First-principles data

When MgCd2Zn4O7 (Cm) (-1% biaxial strain in the (001) plane) is calculated with PBE0, the calculated minimum direct energy gap is 3.146 eV, the strain energy is 1.651 meV per atom and the mean in-plane normal stress in the tension-positive convention is -2.504 GPa.
We ran HSE on In2N4ScY (R3m) (-1% uniaxial strain along [0001]) and found that its calculated minimum direct energy gap is 2.553 eV.
When wurtzite BN (+1.5% shear strain between [11-20] and [1-100]) is calculated with r²SCAN, the calculated minimum direct energy gap is 8.908 eV. When BN (hexagonal (layered), P63/mmc) is measured, the smallest direct gap is 6.42 eV (film, 300 K, photocurrent excitation spectroscopy).
When ordered In0.2Al0.8P (R3m) is calculated with M05-2X, the calculated minimum direct energy gap is 5.024 eV.
When F (R-3m) is calculated with rVV10, the calculated minimum direct energy gap is 1.798 eV.
We ran HSE on IrLiSe2 (R-3m) (on the lattice of LiIrS2) and found that its calculated minimum direct energy gap is 1.899 eV.
We ran r²SCAN on Ca4GeTe5 (I4) and found that its calculated minimum direct energy gap is 2.360 eV.
We ran HISS on Li6LuP4Y (C2/m) (on the lattice of Li6YLuAs4) and found that its calculated minimum direct energy gap is 1.269 eV.
When ordered Zn0.25Cd0.75Te (R3m) is calculated with HSE, the calculated minimum direct energy gap is 1.532 eV.
We ran r²SCAN on YInTe2 (R-3m) and found that its calculated minimum direct energy gap is 1.028 eV.
We ran GW (G0W0@HSE06) on CaO3Sr2 (P-3m1) (+1% biaxial strain in the (0001) plane) and found that its calculated minimum direct energy gap is 5.960 eV.
We ran B3LYP on In6O12W (R-3) (+3% biaxial strain in the (0001) plane) and found that its calculated minimum direct energy gap is 3.883 eV.
When Ag2VPO6 (C2/m) (at 4 GPa) is calculated with DD-RSH-CAM+SOC, the calculated minimum direct energy gap is 4.589 eV.
When Ga4PAsSb2 (Pmm2) is calculated with LDA (remark: doubtful: the gap is so narrow that the bands may be crossed or inverted), the calculated minimum direct energy gap is 0.038 eV.
We ran LDA on Bi4Sb2S3 (P-3m1) (+0.75% biaxial strain in the (0001) plane) and found that its calculated minimum direct energy gap is 0.617 eV.
We ran HSE on ordered CdS0.75Se0.25 (I4/mmm) (-2% uniaxial strain along [100]) and found that its calculated minimum direct energy gap is 1.773 eV, its strain energy is 2.784 meV per atom and its uniaxial stress (tension positive) is -2.187 GPa.
We ran MVS on InAl2P2As (I-4m2) (-2.4% uniaxial strain along [110]) and found that its calculated minimum direct energy gap is 2.394 eV.
We ran r²SCAN on K2Mg2O7Si2 (P-31m) (at 4.5 GPa) and found that its calculated minimum direct energy gap is 6.372 eV.
We ran HISS+SOC on BiSe4Ta (I41/a) and found that its calculated minimum direct energy gap is 0.889 eV and its harmonic mean of the directional hole effective masses is 0.544 mₑ.
When zinc-blende InSb (F-43m) (at 3 GPa) is calculated with B1WC, the calculated minimum direct energy gap is 0.704 eV. In experiments on InSb (F-43m) at ambient pressure, the band gap is 0.17 eV (298 K).
When Al3InPSb3 (R3m) (on the lattice of GaAl3PSb3) is calculated with HSE, the calculated minimum direct energy gap is 1.142 eV.
When La3O4At (P4/mmm) is calculated with HSE, the calculated minimum direct energy gap is 3.966 eV.
We ran DSH on InO6ScZn3 (R3m) and found that its calculated minimum direct energy gap is 3.723 eV.
We ran DD-r2SCANH on ordered Cs0.5Rb0.5F (P4/mmm) and found that its calculated minimum direct energy gap is 10.94 eV.
We ran RS-DDH on CuH2K (C2/m) (+3% uniaxial strain along [001]) and found that its calculated minimum direct energy gap is 3.236 eV.
When F6HgSi (R-3) is calculated with HSE, the calculated minimum direct energy gap is 5.535 eV.
When Cl3InTl (R3) is calculated with LDA, the calculated minimum direct energy gap is 2.106 eV.
We ran HLE17 on kawazulite (Bi2SeTe2) (+1.8% shear strain between [11-20] and [1-100]) and found that its calculated minimum direct energy gap is 0.728 eV. In the lab, Bi2SeTe2 (R-3m) shows a band gap of 0.3 eV (n-type).
We ran HSE on In2Al3N5 (R3m) (+2% biaxial strain in the (0001) plane, other dimensions held) and found that its calculated minimum direct energy gap is 2.074 eV.
We ran HSE06+D3 on Br2CaO4 (Ccce) (on the lattice of SrO4Br2) and found that its calculated minimum direct energy gap is 3.666 eV.
When Cd2HgTe3 (Cmc21) is calculated with DD-r2SCANH, the calculated minimum direct energy gap is 1.197 eV.
We ran HSE on SrZrO3 (Imma) and found that its calculated minimum direct energy gap is 5.308 eV.